DFT (r2SCAN) gives a neutral V_N center in B3LiN6Sr4 (Im-3m) (N-rich) a ΔE_f of 3.74 eV.

DFT (r2SCAN) gives P2Rh3 (P-4m2) a calculated bandgap of 0.00 eV.

r²SCAN+rVV10 gives CrGa2O6 (P-31m) a volumetric mass density of 5.72 g cm⁻³ and a cohesive energy of 4.72 eV atom⁻¹.

Our DFT code (PBEsol) predicts that HfO2: monoclinic HfO2 with 2 Ti and 2 H added, and 2 Hf removed, structure be5a4d has an energy relative to the starting structure of -1.02 eV.

DFT (r2SCAN) gives Al2La (P4/nmm) a highest magnetic moment on any atom of 0.25 μ_B, a magnetization of 0.12 T, an absolute DOS spin polarization at E_F of 17 % and a FM stabilisation energy against the most favourable competing order of 12 meV per magnetic atom.

DFT (r2SCAN) gives the (001) face of Au2Hf2NaRu (P4/mmm) (another cut) a γ_surf of 0.76 J m-2.

DFT (r2SCAN) gives BNNi2Np (Cmcm) (remark: the magnetic order is undecided) a highest magnetic moment on any atom of 2.87 μ_B, a magnetization of 0.75 T, an absolute DOS spin polarization at E_F of 44 % and a FM stabilisation energy against the most favourable competing order of 3 meV per magnetic atom.

r²SCAN+rVV10 gives the (20-1) surface of IrB2 (C2/m) a γ_surf of 1.64 J m-2.

DFT (r2SCAN) gives K2NaTlV2O6F2 (P-3m1) a volume per atom of 16.4 A^3/atom.

DFT (r2SCAN) gives HoIrGa (Pnma) a volumetric mass density of 12.70 g cm⁻³, an energy above the convex hull of competing phases of -27 meV per atom and a DOS(E_F) of 0.51 per eV per atom.

DFT (r2SCAN) gives Be2SiO4 (P21/c) a magnetic moment per atom of 0.00 μ_B/atom.

hybrid DFT (HSE06) predicts that BaMg2Sb2 (P-3m1) has a calculated min. direct gap of 2.15 eV.

Our DFT code (r²SCAN) gives a crystal of MoS2 grown at anion share 1 and a temperature of 400 °C, with tantalum doping of 10^16.65 per cm³ a log10 p (cm^-3) of 16.56, a log₁₀ solid solubility (cm⁻³) of 19.78 and a supersaturation Δμ of -0.836 eV.

DFT (r2SCAN) gives GeNiSm (Pnma) a volumetric mass density of 8.46 g cm⁻³ and a DOS(E_F) of 0.72 per eV per atom.

DFT (PBE) predicts that BrH3K2Si (R3m) has a volume per atom of 24.4 A^3/atom.

DFT (PBE) predicts that a surface with NC–Si(NH)–O–Si–H dimers at a strain of +1.5% has a strain and crowding energy E_strain+crowding of 0.98 eV per dimer and an ionisation potential of 6.69 eV.

r²SCAN+rVV10 gives the (001) face of Cs2F2I2Yb (I4/mmm) an ionization potential (IP) of 2.89 eV.

DD-r²SCANH with spin-orbit coupling predicts that sulvanite Cu3S4V (P-43m) has a calculated bandgap of 2.12 eV. Measurements on Cu3S4V (P-43m) find an optical gap of 1.3 eV (at an unstated temperature, by infrared absorption).

r²SCAN+rVV10 predicts that the (0001) face of BiCl3 (R-3) has an ionization potential (semilocal DFT) of 7.82 eV and a χ (semilocal DFT) of 4.35 eV.

r²SCAN+rVV10 predicts that F7KSc2 (C2/m) has a volumetric mass density of 3.22 g cm⁻³, an energy above the convex hull of competing phases of -12 meV per atom and a cohesive energy of 5.66 eV atom⁻¹.

hybrid DFT (HSE06) predicts that Rh2O3(II)-type In2O3 has a calculated bandgap of 2.48 eV. Experimentally, In2O3 (cubic, Ia-3) has a band gap of 2.8 eV.

DFT (r2SCAN) predicts that Ge in Si(001) under −4% strain exposed to Te at Δμ_Te = −0.42 eV has a surface formation energy of 0.696 J m-2, a critical Δμ for surface clearing of -1.07 eV, a chemical-potential margin to the nearest phase boundary of 0.65 eV and a ΔE_seg of -0.0213 eV.

Our DFT code (r²SCAN) predicts that 4H-SiC, doped with 10^20.5 cm⁻³ Al, grown at 1750 °C with anion share 0.8 and 10^0 bar of hydrogen, annealed at 1675 °C (remark: hydrogen from H2 or its compound with the anion, whichever gives it the lower chemical potential) has a log10 p (cm^-3) of 20.50, a log₁₀ solid solubility (cm⁻³) of 20.20 and a supersaturation Δμ of 0.277 eV.

VASP (RPBE) gives Os(0001) at +1.8% strain, 230 °C, 10000 Pa a lowest energy of exchange with the subsurface layer of 0.00 eV, an E_act for O + H of 1.53 eV, a barrier height for OH + H of 1.01 eV and a log10(time to clean [s]) of 2.34.

DFT (PBE) predicts that BaIn5Lu4 (P4/mmm) has a volume per atom of 27.6 A^3/atom.

VASP (PBEsol with hybrid band edges) predicts that InAs with 6% GaAs, doped with 10^19.39 cm⁻³ Zn, grown at 900 °C with anion share 0.53 has a log10 p (cm^-3) of 19.32, a log10 of the compensating charge concentration in cm⁻³ of 18.33, a log₁₀ solid solubility (cm⁻³) of 21.06 and a supersaturation Δμ of -0.338 eV.

DFT (r2SCAN) predicts that Ba2BiMgO6 (Fm-3m) has a calculated bandgap of 0.00 eV.

DFT (r2SCAN) predicts that F6Na3Rh (P2_1/c) has a magnetic moment per atom of 0.00 μ_B/atom.

r²SCAN+rVV10 predicts that Ce2N2Te (C2/m) has a volume per atom of 20.4 A^3/atom.

r²SCAN+rVV10 gives rocksalt BiLa a magnetic moment per atom of 0.00 μ_B/atom.

DFT (r2SCAN) gives As10Bi3Ni11 (P2_1/m) a volumetric mass density of 8.66 g cm⁻³, an energy above the convex hull of competing phases of 38 meV per atom, a cohesive energy of 3.84 eV atom⁻¹ and a DOS(E_F) of 0.49 per eV per atom.

HSE06+D3 gives ordered ZnZr0.5Ti0.5N2 (Pc) a volume per atom of 11.1 A^3/atom.